Computed values

* As2SeS2 [P21/c]: r²SCAN+rVV10 theoretical band-gap energy 1.23 eV [measured: As2SeS2 (amorphous): optical gap 1.79 eV (298 K, photon energy where absorption coefficient is about 8 cm-1, optical transmission)]
* BeCu2GeTe4 [I-42m, tetragonal]: DFT-HSE06 (remark: without spin-orbit coupling) theoretical band-gap energy 0.13 eV
* Sc2SnO5 [Amm2]: DD-r²SCANH with spin-orbit coupling theoretical band-gap energy 5.62 eV
* RbZn4P3 [P4/mmm]: DFT-HSE06 theoretical band-gap energy 0.99 eV
* B2O6ScY [R-3, rhombohedral]: DFT-r2SCAN theoretical band-gap energy 5.16 eV
* Cd5Te4S [P3m1]: DD-RSH-CAM with spin-orbit coupling theoretical band-gap energy 1.20 eV
* OsSi [Pm-3m]: DFT-r2SCAN theoretical band-gap energy 0.00 eV [measured: OsSi (P213): band gap 0.34 eV (direct)]
* MgS3Zn2 [Cmc21, orthorhombic]: DD-RSH-CAM with spin-orbit coupling theoretical band-gap energy 4.63 eV
* wurtzite-stannite copper zinc silicon selenide: r²SCAN+rVV10 theoretical band-gap energy 0.95 eV [measured: band gap 2.35 eV (roughly, a direct gap, at room temperature, by electrolyte electroreflectance, on a single crystal)]
* LaBO3 (lanthanum borate) [R-3c, rhombohedral]: G0W0 with spin-orbit coupling theoretical band-gap energy 7.10 eV
* Bi5Fe2O12 [P1, triclinic]: r²SCANh theoretical band-gap energy 1.33 eV
* orthorhombic indium monosulfide: G0W0 with spin-orbit coupling theoretical band-gap energy 1.96 eV [measured: band gap 2.07 eV (β, orthorhombic, indirect)]